With vdW-DF-C09, we obtain for LaIn₃(111) (Pm3̄m, No. 221) (slab thickness = 5.5 Å) a work function Φ of 3.28 eV. With PBEsol, we obtain for a sheet of HfTe2 (P-3m1) (2 layers) a work function Φ of 4.87 eV. Calculations on GaBi(100) (P4/nmm, No. 129) (slab thickness = 11.7 Å) with MS2 yield a work function Φ of 4.24 eV. Calculations on the (10-10) surface of AgNiSn2 (P-3m1) (3.6 Å film) with PBE yield a work function Φ of 4.29 eV. Calculations on NiAu(001) (C2/m, No. 12) (slab thickness = 8.6 Å) with PBEsol yield a work function Φ of 5.29 eV. With optB88-vdW, we obtain for RuC₂(100) (Pmmn, No. 59) (slab thickness = 3.8 Å) a work function Φ of 4.73 eV. With PBE, we obtain for the (001) surface of NaYBi (I4/mmm) (8.3 Å film) a work function Φ of 3.10 eV. Calculations on a sheet of InSbTe₃ (R3m, No. 160) (3 monolayers) with revPBE+D3(BJ) (remark: doubtful) yield a work function Φ of 5.03 eV. With r2SCAN, we obtain for Ta₂Se(100) (P4/nmm, No. 129) (slab thickness = 5.0 Å) a work function Φ of 3.82 eV. Calculations on the (100) surface of MnP-type IrSi (Pnma) (11.1 Å film) with r2SCAN yield a work function Φ of 5.04 eV. Experiment gives IrSi (Pnma) a work function of 5.08 eV (photoemission in UHV). Calculations on the (11-20) surface of Ti (P6/mmm) (9.0 Å film) with PBEsol yield a work function Φ of 4.47 eV. When Ti (P63/mmc) is measured, the work function is 4.3 eV (approximate value). With AM05, we obtain for Nb₄CNS₂(112̄0) (P3̄m1, No. 164) (slab thickness = 8.3 Å) a work function Φ of 3.78 eV. With PBEsol, we obtain for SrFe₂As₂(101) (I4/mmm, No. 139) (slab thickness = 7.5 Å) (remark: doubtful) a work function Φ of 3.52 eV. With vdW-DF, we obtain for the (010) surface of Na6ZnGe2 (C2/m) (5.2 Å film) (remark: doubtful) a work function Φ of 1.69 eV. Calculations on NbW₂Mo(010) (Cmm2, No. 35) (slab thickness = 9.0 Å) with PBE yield a work function Φ of 4.60 eV. With LDA, we obtain for a sheet of Hf₂VS₄Se₂ (Cm, No. 8) (1 layer thick) (remark: doubtful) a work function Φ of 5.91 eV.